| Crystal | Symmetry | Theory | Result | observed |
|---|---|---|---|---|
| YBiO4 | C2/c | r2SCAN | mean net atomic charge of Y from Bader analysis 2.30 e; mean net atomic charge of Bi from Bader analysis 2.57 e; mean net atomic charge of O from Bader analysis -1.22 e | - |
| intermetallic Nb₂Ni₃Al | P6₃/mmc, no. 194 | r2SCAN | shear modulus μ 95.5 GPa; Young's modulus E 247 GPa; ν 0.29; mass per unit volume 8.06 g/cm^3; bulk modulus (K) 197 GPa; elastic anisotropy index Aᵁ 0.05 | - |
| Zr₂TiNi₂Pd₂As₄ | Pm, no. 6 | r2SCAN | distance between the nearest nickel and arsenic atoms 2.34 angstrom; distance between the nearest palladium and arsenic atoms 2.49 angstrom; distance between the nearest zirconium and arsenic atoms 2.60 angstrom; distance between the nearest titanium and arsenic atoms 2.65 angstrom | - |
| intermetallic BaCa₂YPd | P4/mmm, no. 123 | r2SCAN | second-order elastic constant C11 47.9 GPa; second-order elastic constant C12 17.1 GPa; second-order elastic constant C13 18.0 GPa; second-order elastic constant C33 66.8 GPa; second-order elastic constant C44 15.9 GPa; second-order elastic constant C66 10.3 GPa | - |
| intermetallic V₄Ni₅ | I4/mmm, no. 139 | r2SCAN | 3d-projected local density of states at the Fermi level per eV per vanadium atom 1.21; 3d-projected local density of states at the Fermi level per eV per nickel atom 0.65 | - |
| intermetallic Ti₂RhPd | P4/mmm, no. 123 | r2SCAN | ρλ along the worst axis 9.80 ×10⁻¹⁶ Ω m² | - |
| barium gold tin selenide BaAu₂SnSe₄ | C222₁, no. 20 | r2SCAN+rVV10 | E_hull 0.0 meV atom⁻¹; cohesive energy (E_coh) 3.84 eV/atom; mass per unit volume 7.12 g/cm^3; formation energy E_f calculated with spin–orbit coupling (SOC) -0.814 eV/atom | - |
| hafnium sulfide Hf₄S | P2/c, no. 13 | r2SCAN | distance between the nearest hafnium and sulfur atoms 2.50 angstrom | - |
| calcium rhodium phosphide Ca₂Rh₃P₃ | Immm, no. 71 | r2SCAN | interband imaginary permittivity ε″ at 3 eV 9.6; interband imaginary permittivity ε″ at 5 eV 5.6 | - |
| tantalum gallium boride Ta₅GaB₂ | I4/mcm, no. 140 | r2SCAN | magnitude of C_Q(B) 0.708 MHz; frequency of the uppermost B NQR line 0.355 MHz | - |
| intermetallic TaCoRuAl | F4̄3m, no. 216 | r2SCAN | enthalpy of formation -0.6 eV/atom | - |
| barium lanthanum niobium oxide Ba₃LaNb₃O₁₂ | R3m, no. 160 | r2SCAN | r²SCAN energy gap without spin-orbit interaction 3.29 eV | Ba3LaNb3O12 (R-3): band gap 4.07 eV (powder, diffuse reflectance onset) |
| intermetallic TaIr₂Zn | I4/mmm, no. 139 | r2SCAN | mean net atomic charge of Ta from Bader analysis 1.70 e; mean net atomic charge of Ir from Bader analysis -1.07 e; mean net atomic charge of Zn from Bader analysis 0.44 e | - |
| Sc3RuPd2Ge3 | Amm2 | r2SCAN | second-order elastic constant C44 76.4 GPa; second-order elastic constant C55 77.2 GPa; second-order elastic constant C66 75.2 GPa | - |
| HfNbSe4 | C2/m | r2SCAN+rVV10 | wavelength at the reflectance minimum 410 nm; reflectance R(λ_dip) 24 % | - |
| calcium yttrium vanadium oxide CaYV₂O₆ | Pc, no. 7 | r2SCAN+U | AFM–PM transition temperature T_N 161 K; mean-field transition temperature T_MF 228 K; paramagnetic Curie temperature θ_p 72 K; magnon band width 153 meV; speed of the fastest magnons 15 km/s | - |